[r2SCAN] ThTi2O6 (C2/m): volume = 13 Å³/atom; vs lab value: volume 12.84 Å³/atom (diffraction)